Calculated properties

crystal	space group	case	expt.	functional	remark	result
Mo2Co	I4/mcm	-	-	rVV10	-	V/N 14.4 A^3/atom
Sc4Al3N7	R3m	-	-	DFT-PBEsol	doubtful: the gap is so narrow that the bands may be inverted	conduction-band effective mass 0.34 m_e
Ta4C3Si	Pmm2	with the lattice vectors of Mo4C3Si	-	DFT-HSE06	-	average DOS within approximately ±0.2 eV of the Fermi level 0.496 states/eV per atom
PbHgS2	Pmn21	at 1 gigapascals	-	DFT-PBEsol	-	V/N 24.9 A^3/atom
L12 Pt3Co	-	-	ordered moment 1.64 μB (for Co, polarized neutron diffraction)	vdW-DF2	-	average DOS within approximately ±0.4 eV of the Fermi level 1.333 states/eV per atom; degree of spin polarisation around EF -43.14 %; maximum site-projected spin moment 1.917 μB
Na2Cu2ZrO4	C2/m	-	-	DFT-r2SCAN	without LO-TO splitting	maximum zone-center phonon frequency (no LO-TO splitting) 740 cm-1
rhombohedral LaCoO3	-	-	a = 5.444, c = 13.097 Å (rhombohedral perovskite, powder, hexagonal axes, X-ray diffraction), density 7280 kg/m³, or 7.28 g/cm³ (298 K, theoretical density from lattice constants)	DFT-r2SCAN	-	lattice constant a 5.423 Å; unit-cell parameter c 12.97 Å; crystallographic density Dx 7.414 g/cc; average nearest-neighbor distance 2.023 Å; mean separation ⟨d⟩ between cobalt and its 6 closest neighbors 1.926 Å
LuGaTe3	Cmc21	-	-	HSE06+D3(BJ)	-	calculated bandgap 0.94 eV
CrPb2	P6422	-	-	DFT-HSE06	-	maximum site-projected spin moment 4.231 μB
Ir2SnGeSe8	P-1	-	-	LAK	doubtful: it includes the strain energy of another functional's geometry	formation energy referenced to the C2/m phases of IrSnSe4 and IrGeSe4 5.543 meV per atom
AgScTe2	P-4m2	-	-	DFT-PBEsol	-	lowest zone-centre optic mode frequency (negative when imaginary) 20.77 cm-1
RhAl3	P63/mmc	-	-	PET-OMat-S (machine-learned potential)	without LO-TO splitting	maximum zone-center phonon frequency (no LO-TO splitting) 370 cm-1
La2PdIrGa4	Amm2	-	-	DFT-HSE06	-	compression modulus 86 GPa
Ti6VMoC4	R3m	-	-	DFT-PBEsol	without LO-TO splitting	maximum zone-center phonon frequency (no LO-TO splitting) 742 cm-1
MgHg6Te7	R3m	-0.8% uniaxial strain along [0001]	-	DFT-r2SCAN	-	V/N 35.1 A^3/atom
Ta4Nb4MnFe	Cmmm	-	-	DFT-PBEsol	doubtful: it relaxed to a cell whose proportions differ from the given one's by over 8%	average DOS within approximately ±0.4 eV of the Fermi level 0.852 states/eV per atom; highest zone-center phonon frequency of the computed cell 254.3 cm-1; formation energy referenced to the I4/mmm phases of Ta2Nb2Mn and Ta2Nb2Fe 0.492 meV per atom